Calculated properties

- fcc Fe (#225): DFT-r2SCAN maximum local magnetic moment 2.93 Bohr magnetons, saturation magnetic polarisation Js 2.70 T, absolute value of the spin polarization at EF 65 %, magnetic energy difference ΔE = E_other − EFM (lowest-energy other order) 66 meV per magnetic atom [measured: ordered moment = 0.7 μB (γ, for Fe, neutron diffraction); Fe (fcc, Fm-3m): saturation moment per atom = 2.5 μB (film, metastable fcc, epitaxial, high-spin, lattice constant 3.65 A)]
- Cs₂BiF₆ (#225): DFT-r2SCAN maximum local magnetic moment 0.14 Bohr magnetons
- LaPtSn (#216): DFT-r2SCAN maximum local magnetic moment 0.15 Bohr magnetons, saturation magnetic polarisation Js 0.11 T, absolute value of the spin polarization at EF 70 %, magnetic energy difference ΔE = E_other − EFM (lowest-energy other order) 9.8 meV per magnetic atom
- ThCo₂ (#65): DFT-r2SCAN maximum local magnetic moment 1.58 Bohr magnetons, saturation magnetic polarisation Js 0.00 T, absolute value of the spin polarization at EF 0.0 %, magnetic energy difference ΔE = E_other − EFM (lowest-energy other order) -34.6 meV per magnetic atom
- Fe₃ScO₆ (#2): r2SCAN+U maximum local magnetic moment 3.92 Bohr magnetons, saturation magnetic polarisation Js 0.00 T, magnetic energy difference ΔE = E_other − EFM (lowest-energy other order) -188 meV per magnetic atom
- TiCl₃ (#65): r2SCAN+U+rVV10 maximum local magnetic moment 0.83 Bohr magnetons, saturation magnetic polarisation Js 0.00 T, magnetic energy difference ΔE = E_other − EFM (lowest-energy other order) -24 meV per magnetic atom
- NbCoB (#139): DFT-r2SCAN maximum local magnetic moment 0.90 Bohr magnetons, saturation magnetic polarisation Js 0.00 T, absolute value of the spin polarization at EF 0.0 %, magnetic energy difference ΔE = E_other − EFM (lowest-energy other order) -9 meV per magnetic atom
- Lu₁₀Mn₁₂CuC₁₈ (#217): DFT-r2SCAN (remark: the magnetic order is undecided) maximum local magnetic moment 1.69 Bohr magnetons, saturation magnetic polarisation Js 0.02 T, absolute value of the spin polarization at EF 40 %, magnetic energy difference ΔE = E_other − EFM (lowest-energy other order) -143 meV per magnetic atom
- CrTiF₅ (#15): r2SCAN+rVV10 maximum local magnetic moment 3.05 Bohr magnetons, saturation magnetic polarisation Js 0.00 T, magnetic energy difference ΔE = E_other − EFM (lowest-energy other order) -2 meV per magnetic atom [measured: saturation moment per atom = 0.254 μB]
- GdPtGa (Pnma): DFT-r2SCAN maximum local magnetic moment 7.08 Bohr magnetons, saturation magnetic polarisation Js 0.00 T, absolute value of the spin polarization at EF 0.0 %, magnetic energy difference ΔE = E_other − EFM (lowest-energy other order) -7 meV per magnetic atom
- GdPdSb (P63mc): DFT-PBE maximum local magnetic moment 6.94 Bohr magnetons, saturation magnetic polarisation Js 1.17 T, absolute value of the spin polarization at EF 40 %, magnetic energy difference ΔE = E_other − EFM (lowest-energy other order) 3 meV per magnetic atom
- K₄Ni₃F₁₂ (#139): r2SCAN+U (remark: the magnetic order is undecided) maximum local magnetic moment 1.43 Bohr magnetons, saturation magnetic polarisation Js 0.00 T, absolute value of the spin polarization at EF 0.0 %, magnetic energy difference ΔE = E_other − EFM (lowest-energy other order) -3.9 meV per magnetic atom
- Mn2FeTiO6 (P1): r2SCAN+U maximum local magnetic moment 4.10 Bohr magnetons, magnetic energy difference ΔE = E_other − EFM (lowest-energy other order) -71 meV per magnetic atom
- Cu₅Ni₂O₇ (#1): DFT-r2SCAN maximum local magnetic moment 1.54 Bohr magnetons, saturation magnetic polarisation Js 0.00 T
- Cd2Mn3O8 (C2/m): DFT-PBE maximum local magnetic moment 2.43 Bohr magnetons, saturation magnetic polarisation Js 0.00 T, magnetic energy difference ΔE = E_other − EFM (lowest-energy other order) -12 meV per magnetic atom
- Zn₂Mn₃OsO₈ (#166): DFT-r2SCAN maximum local magnetic moment 3.68 Bohr magnetons, saturation magnetic polarisation Js 0.82 T, absolute value of the spin polarization at EF 100 %, magnetic energy difference ΔE = E_other − EFM (lowest-energy other order) -63.2 meV per magnetic atom
- Co₄Fe₅Ge₃O₁₆ (#5): DFT-r2SCAN maximum local magnetic moment 3.62 Bohr magnetons, saturation magnetic polarisation Js 0.97 T, magnetic energy difference ΔE = E_other − EFM (lowest-energy other order) -87 meV per magnetic atom
- Ti₈FeRh₃ (#123): DFT-r2SCAN (remark: the magnetic order is undecided) maximum local magnetic moment 0.90 Bohr magnetons, saturation magnetic polarisation Js 0.01 T, absolute value of the spin polarization at EF 6 %, magnetic energy difference ΔE = E_other − EFM (lowest-energy other order) 0.0 meV per magnetic atom
- Ba₂Fe₄Cr₂O₁₁ (#146): r2SCAN+U maximum local magnetic moment 3.68 Bohr magnetons, saturation magnetic polarisation Js 0.00 T, magnetic energy difference ΔE = E_other − EFM (lowest-energy other order) -236 meV per magnetic atom
- Ba3Gd4O9 (R3): DFT-PBE maximum local magnetic moment 6.77 Bohr magnetons, saturation magnetic polarisation Js 0.00 T, magnetic energy difference ΔE = E_other − EFM (lowest-energy other order) -4 meV per magnetic atom
- BaCrPa₂N₅ (#71): DFT-r2SCAN maximum local magnetic moment 2.05 Bohr magnetons, saturation magnetic polarisation Js 0.00 T, magnetic energy difference ΔE = E_other − EFM (lowest-energy other order) -196 meV per magnetic atom
- LiNiF₃ (#148): r2SCAN+U maximum local magnetic moment 1.75 Bohr magnetons, saturation magnetic polarisation Js 0.00 T, magnetic energy difference ΔE = E_other − EFM (lowest-energy other order) -25 meV per magnetic atom
- YFeO2 (R-3m): r2SCAN+U maximum local magnetic moment 2.79 Bohr magnetons, saturation magnetic polarisation Js 0.00 T, magnetic energy difference ΔE = E_other − EFM (lowest-energy other order) -16 meV per magnetic atom
- MoOF₂ (#10): r2SCAN+U maximum local magnetic moment 0.97 Bohr magnetons, saturation magnetic polarisation Js 0.00 T, magnetic energy difference ΔE = E_other − EFM (lowest-energy other order) -55 meV per magnetic atom
- ZnMn₂O₃ (#156): DFT-r2SCAN maximum local magnetic moment 3.88 Bohr magnetons, saturation magnetic polarisation Js 0.00 T, magnetic energy difference ΔE = E_other − EFM (lowest-energy other order) -222 meV per magnetic atom
- LiCuFeF6 (P42nm): r2SCAN+U maximum local magnetic moment 4.06 Bohr magnetons, saturation magnetic polarisation Js 0.48 T, magnetic energy difference ΔE = E_other − EFM (lowest-energy other order) -32 meV per magnetic atom
- LiAgZnF₆ (#163): DFT-r2SCAN maximum local magnetic moment 0.94 Bohr magnetons, saturation magnetic polarisation Js 0.00 T, magnetic energy difference ΔE = E_other − EFM (lowest-energy other order) -21.4 meV per magnetic atom
- FeThF6 (P-1): r2SCAN+U (remark: the magnetic order is undecided) maximum local magnetic moment 3.47 Bohr magnetons, saturation magnetic polarisation Js 0.36 T, magnetic energy difference ΔE = E_other − EFM (lowest-energy other order) 0.0 meV per magnetic atom
- CrF2 (P21/c): r2SCAN+U+rVV10 maximum local magnetic moment 3.11 Bohr magnetons, saturation magnetic polarisation Js 1.21 T, magnetic energy difference ΔE = E_other − EFM (lowest-energy other order) 2 meV per magnetic atom [measured: ordered moment = 3.6 μB (monoclinic distorted rutile, for Cr, neutron powder diffraction)]
- MnTiO₃-I: r2SCAN+U maximum local magnetic moment 4.15 Bohr magnetons, saturation magnetic polarisation Js 0.00 T, magnetic energy difference ΔE = E_other − EFM (lowest-energy other order) -28.5 meV per magnetic atom [measured: ordered moment = 4.529 μB (for Mn, 5 K, neutron powder diffraction)]
- BaCoFe₃O₇ (#1): r2SCAN+U maximum local magnetic moment 3.97 Bohr magnetons, saturation magnetic polarisation Js 0.00 T, magnetic energy difference ΔE = E_other − EFM (lowest-energy other order) -285 meV per magnetic atom
- BaCl3 (R-3m): DFT-PBE maximum local magnetic moment 0.33 Bohr magnetons, saturation magnetic polarisation Js 0.11 T, absolute value of the spin polarization at EF 100 %, magnetic energy difference ΔE = E_other − EFM (lowest-energy other order) 1 meV per magnetic atom